Calculated properties

DFT-PBEsol run on ordered Ga0.875In0.125P [P3m1] finished: formation energy = -0.4 eV/atom
DFT-PBE run on PdNi3 [P4/mmm] finished: magnetic moment = 0.6 μB/atom [experimental value: Ni0.75Pd0.25 (alloy, Fm-3m): saturation moment per atom = 0.59 μB]
PET-OMat-S (machine-learned potential) run on Mn-Fe-Pt-Ni compound MnFePtNi9 [P4mm] finished: volume = 11 Å³/atom
DFT-PBE run on MgNbOs2C4 [P4mm] finished: volume = 12 Å³/atom
revPBE run on ordered Cd0.5Hg0.5S0.5Se0.5 [R3m], (0001)-plane biaxial strain: -3%, cell clamped out of plane finished: energy relative to the unstrained cell = 20.32 meV/atom, mean in-plane stress, positive in tension = -4.069 GPa
WC run on ordered Ba0.5Ca0.5ZrO3 [P4/mmm] (remark: doubtful: it includes the strain energy of another functional's geometry) finished: formation energy = -3.4 eV/atom
rev-vdW-DF2 run on 1T-NiTe2 [P-3m1] finished: density of states within about 0.2 eV of the Fermi level = 0.558 states/eV per atom
DFT-PBEsol run on SrZrSi2 (strontium zirconium silicide) [Amm2] (remark: without LO-TO splitting) finished: highest zone-center phonon = 385 cm-1